According to DFT (PBEsol), GeSn5N8 in Pm, monoclinic has a calculated energy band gap of 0.27 eV.
According to PBE0@PBE, a GaAlO3(11-20) slab in R-3, rhombohedral (9.9 Å film) has an E_vac − E_VBM of 8.82 eV.
According to DFT (PBEsol), bct tin in I4/mmm, tetragonal (remark: doubtful: the k-mesh, or the interpolation on it, may be too coarse) has a density of electronic states g(E) within roughly 0.4 eV on either side of the Fermi level of 0.660 states/eV per atom.
At the DFT (PBEsol) level, Ga substituting for Hg (site 1 of 4) in CdHg3Te4 in Pmm2 (1 in 12) (remark: doubtful) shows a ΔE_sub of 0.06 eV.
At the DFT (PBE) level, a 2H-barium manganite(11-20) slab in P6_3/mmc, hexagonal (5.8 Å film) (remark: not the ground state) shows a net magnetic moment μ of 0.60 μ_B/atom.
According to DFT (PBE), a Ga3AlP2As2(010) slab in Cm, monoclinic (7.9 Å film) has an electron affinity (EA) of 4.15 eV.
At the HSE06@PBE level, the (100) surface of GaNbO4 in I-4m2 (5.7 Å film) shows a calculated energy band gap of 3.91 eV.
According to DFT (PBEsol), InAl2P2As in Imm2, orthorhombic has a calculated max. energy gap near EF of 1.151 eV and a calculated highest occupied to lowest unoccupied eigenvalue gap of 1.151 eV.
According to DFT (PBE), an AlCu(11-20) slab in R-3m, rhombohedral (7.0 Å film) has an electron work function of 4.43 eV.
According to PBE0@PBE, ZnO in F-43m has a calculated energy band gap of 3.21 eV. Experiment gives it a band gap of 3.27 eV (zinc blende).
At the MS2 level, a bismuth substitutional on silicon (Bi(Si)) (site 3 of 3) in Si3Ge3N8 in Pm, monoclinic (1 in 6) (remark: doubtful) shows a net spin magnetisation per cell of 0.500 μ_B and a maximum local spin moment of 0.106 μ_B.
At the DFT (PBE) level, a LaSO(110) slab in Cmce, orthorhombic (10.9 Å film) shows a surface energy γ of 0.82 J m-2.
According to DFT (PBE), a palladium diselenide(010) slab in Pa-3, cubic (9.5 Å film) has an electron work function of 4.81 eV. Measurements on PdSe2 (puckered pentagonal layered, Pbca) find a work function of 4.88 eV (film, 20 layers, Kelvin probe force microscopy).
At the WC+SOC level, the (111) surface of Au in Fm-3m (9.4 Å film) shows a density of electronic states g(E) within roughly 0.2 eV on either side of the Fermi level of 0.323 states/eV per atom.
According to DFT (PBEsol), InScGaN3 in Cm has a volume per atom of 13.7 Å3/atom.
At the DFT (PBE) level, N substituting for O (3-fold site) in InAl3O6 in R3 (4.17% N) shows a cell parameter a of 5.006 Å, a unit-cell edge length c of 13.46 Å, an avg. dopant–NN distance (3 neighbors) of 1.981 Å and a volume change per atom of 0.631 %.
At the r2SCAN meta-GGA level, SnPb3Se4 in Pm-3m shows an E_f of -0.61 eV atom⁻¹.
According to DFT (PBEsol), Ni substituting for Ti in Ba2SnTiO6 in Fm-3m (1 in 4) has a cell parameter a of 8.088 Å, an avg. dopant–NN distance (6 neighbors) of 1.940 Å and a volume change per atom of -1.032 %.
At the DFT-LDA level, a sheet of BP in P63/mmc (1 layer) shows an electron affinity (EA) of 4.61 eV.
According to DFT (PBEsol), a tin substitutional on gallium (Sn(Ga)) in Ga2Al3Sb5 in C2, monoclinic (1 in 6) (remark: doubtful) has a ΔE_sub of 0.84 eV.
At the PBE+D3(BJ) level, InGaSeTe in R3m, rhombohedral (remark: without LO-TO splitting) shows a highest-frequency Γ mode without LO–TO splitting of 251 cm^-1.
According to DFT (PBEsol), an o-hafnia(100) slab in Pca2_1, orthorhombic (7.8 Å film) has an average nearest-neighbour interatomic distance of 2.000 Å and a film thickness (nucleus to nucleus) of 7.311 Å.
According to r2SCAN meta-GGA, β-magnesium silicide has a volume per atom of 21.1 Å3/atom. When it is measured, the volume is 21.34 Å³/atom (diffraction).
At the DFT-LDA level, a tellurium substitutional on bromine (Te(Br)) (site 4 of 12) in NaLiNb2Br12 in Pc, monoclinic (1 in 24) (remark: doubtful) shows a net spin magnetisation per cell of 0.005 μ_B and a maximum local spin moment of 0.002 μ_B.